Simulation summary

tetragonal InS (P41212) / HSE06 hybrid DFT / calculated Eg: 2.88 eV [measured: InS (Pnnm): band gap = 1.9 eV (single crystal, 300 K, optical measurements)]
orthorhombic SiS2 (Ibam) / DFT-LDA / calculated Eg: 2.70 eV
trigonal Hf2CoCu3Al2 (P3m1), uniaxial ε_[11-20] = +1.6%, ε⊥ = 0 / DFT (PBEsol) / calculated Eg: 0.00 eV
tetragonal CdPb4Se5 (I4/mmm), under biaxial strain of +2% in the (110) plane / LDA (VWN) / calculated Eg: 0.33 eV
trigonal HfZr3STe7 (P3m1), pressurized to 6 GPa / r2SCAN+rVV10 / calculated Eg: 0.00 eV
orthorhombic Ba4BiI5 (Immm) / HSE06 hybrid DFT (remark: doubtful: the differences between the cells may be largely numerical noise or rounding) / calculated Eg: 1.88 eV
monoclinic Cd4HgS2Te3 (Cm) / HSE06 hybrid DFT / calculated Eg: 1.03 eV
triclinic Os9O10 (P-1) / DFT (PBEsol) / calculated Eg: 0.00 eV
Sr3Mg2Ag2Bi4 (P-3m1), -1.2% biaxial strain in the (0001) plane / DFT-LDA / calculated Eg: 0.00 eV
cubic BaSrScFeO6 (F-43m), in the BaSrLaFeO6 lattice / HSE06 hybrid DFT / calculated Eg: 0.86 eV
tetragonal Sn2Ge2SSe3 (I4/mmm), pressurized to 2 GPa / DFT (PBEsol) / calculated Eg: 0.00 eV
tetragonal Hf2FeCu (P4/mmm) / HSE06 hybrid DFT / calculated Eg: 0.00 eV
orthorhombic SrMoO3 (Imma), shear strain of +2.25% between the [100] and [001] directions / PBEsol+DMFT / calculated Eg: 0.00 eV
Ir9Pt (P-6m2) / WC / calculated Eg: 0.00 eV
tetragonal Sc5AuAg4 (P4/mmm) / SCAN / calculated Eg: 0.00 eV
hexagonal MoN (P63/mmc), shear strain of +1.5% between the [0001] and [11-20] directions / HSE06 hybrid DFT / calculated Eg: 0.00 eV [measured: unstrained MoN (P63mc): band gap = 0 eV (a metal, no gap)]
tetragonal AuCuIn2O2Se2 (P-4m2) / r2SCAN meta-GGA / calculated Eg: 0.00 eV
rhombohedral MgTi2TaO6 (R3), under biaxial strain of +1.6% in the (0001) plane, other dimensions fixed / DFT (PBEsol) / calculated Eg: 0.00 eV
rhombohedral LaYScAlO6 (R3), under biaxial strain of +0.8% in the (0001) plane / HSE06 hybrid DFT / calculated Eg: 6.08 eV
orthorhombic SrCaSnP2 (Cmc21) / HSE06 hybrid DFT / calculated Eg: 0.74 eV
tetragonal SrCuCl4 (I4/mcm) / HSE06 hybrid DFT / calculated Eg: 2.37 eV
rhombohedral Sc2S2Se (R3m) / rev-vdW-DF2 / calculated Eg: 1.18 eV
W2Mo2CrC5 (Amm2) / r2SCAN meta-GGA / calculated Eg: 0.00 eV
tetragonal PtCo3Ag3Cu (P-4m2) / LAK / calculated Eg: 0.00 eV
orthorhombic Hf3SiC (Cmcm), under biaxial strain of -2.4% in the (001) plane / BLYP / calculated Eg: 0.00 eV
monoclinic ZnTaVO6 (Cm) / MS2 / calculated Eg: 2.61 eV
tetragonal Ba2AgAu4Sb3 (P-4m2), +0.75% uniaxial strain parallel to [110] / HSE06 hybrid DFT / calculated Eg: 0.00 eV
monoclinic Pt2CuAl (P2/m) / HSE03 / calculated Eg: 0.00 eV
LaLuP2 (P4/mmm) / HSE06 hybrid DFT / calculated Eg: 0.00 eV
Ba2Cu2Cd2Te5 (P-1) / DFT-LDA / calculated Eg: 0.75 eV
trigonal CsYMnCl6 (P-31c) / HSE06 hybrid DFT / calculated Eg: 5.53 eV
rhombohedral MgLa2SiO6 (R-3), under biaxial strain of -3.6% in the (0001) plane, other dimensions fixed / HSE06 hybrid DFT / calculated Eg: 5.22 eV